[DFT-HSE06] HgHf2Ti (P4/mmm, tetragonal): volume = 20.5 Å³/atom
[DFT-PBEsol] SrMgAuGe2 (I-4m2, tetragonal): volume = 21.2 Å³/atom
[TM] Al2In2N2PAs (Pmm2, orthorhombic), under biaxial strain of +2% in the (100) plane: volume = 17.9 Å³/atom
[DFT-PBEsol] BaPtSn3 (I4mm): volume = 26.4 Å³/atom
[SevenNet-0 (machine-learned potential)] Lu2ZnTiO6 (R-3, rhombohedral): volume = 12.0 Å³/atom
[DFT-PBEsol] AuAsO2 (P21/m), -1.6% biaxial strain in the (001) plane: volume = 14.3 Å³/atom
[DFT-PBEsol] SnCd4Se5 (I-4, tetragonal), under biaxial strain of +1% in the (001) plane: volume = 29.9 Å³/atom
[DFT-r2SCAN] RbGaGe (P63/mmc, hexagonal): volume = 30.0 Å³/atom
[DFT-HSE06] HfNiP (P-6m2, hexagonal), under biaxial strain of -2.4% in the (0001) plane: volume = 13.9 Å³/atom
[SevenNet-l3i5 (machine-learned potential)] Ba2AgAuO4 (C2/m): volume = 18.9 Å³/atom
[DFT (LDA)] MgCuTe2 (Amm2, orthorhombic): volume = 22.9 Å³/atom
[DFT-r2SCAN] InGa2AlP4 (Pmm2, orthorhombic): volume = 21.6 Å³/atom
[DFT-PBEsol] Cd3Se2Te (C2, monoclinic): volume = 26.8 Å³/atom
[rVV10] alpha-Bi2SeO5 (Aem2, orthorhombic): volume = 16.4 Å³/atom; vs observed: volume 15.91 Å³/atom (293 K, diffraction)
[DFT-PBEsol] Pt3SiGe4 (R3m, rhombohedral): volume = 19.2 Å³/atom
[DFT-PBEsol] Li2SnGeSe2S2 (Cm, monoclinic): volume = 21.8 Å³/atom
[PET-MAD-S 1.6 (machine-learned potential)] indium(III) nitride (P63/mmc, hexagonal): volume = 12.9 Å³/atom; vs observed: InN (P63mc): volume 15.39 Å³/atom (diffraction)
[DFT-HSE06] BaGeSb (P-6m2, hexagonal): volume = 33.2 Å³/atom
[DFT-r2SCAN] Ag2CuPSe4 (I-4, tetragonal): volume = 23.3 Å³/atom
[r²SCAN+SOC] MgLaPt2Al2 (P-3m1, trigonal): volume = 19.7 Å³/atom
[DFT-PBEsol] NbAu3 (R-3m, rhombohedral): volume = 17.4 Å³/atom
[mBEEF] Ta2AsP (Pmc21): volume = 16.4 Å³/atom
[DFT-PBEsol] La2Zn3NiAl2 (P3m1, trigonal): volume = 20.0 Å³/atom
[rSCAN] NaLi2LaBi2 (P-3m1, trigonal): volume = 26.2 Å³/atom
[SCAN+rVV10] W2Mo2S7Se (P3m1, trigonal), under biaxial strain of +0.75% in the (0001) plane: volume = 18.6 Å³/atom
[PET-OMAD-S (machine-learned potential)] LaMgSi (I41md, tetragonal): volume = 24.5 Å³/atom
[r²SCAN+D3(BJ)] trilithium phosphate (P-3m1, trigonal): volume = 9.7 Å³/atom; vs observed: Li3PO4 (Pnma): volume 9.93 Å³/atom (diffraction)
[DFT-HSE06] InGa3P2As2 (P3m1), at 1 GPa: volume = 22.7 Å³/atom
[DFT-PBEsol] Cd8Se3Te5 (P3m1): volume = 31.8 Å³/atom
[MACE-MPA-0 (machine-learned potential)] Ca2Au2PAs (P3m1, trigonal), external pressure of 4 GPa (remark: doubtful): volume = 20.7 Å³/atom
[DFT-r2SCAN] SnSiGe2 (R3m, rhombohedral): volume = 24.9 Å³/atom
[DFT-r2SCAN] VAu4 (C2/m, monoclinic): volume = 17.0 Å³/atom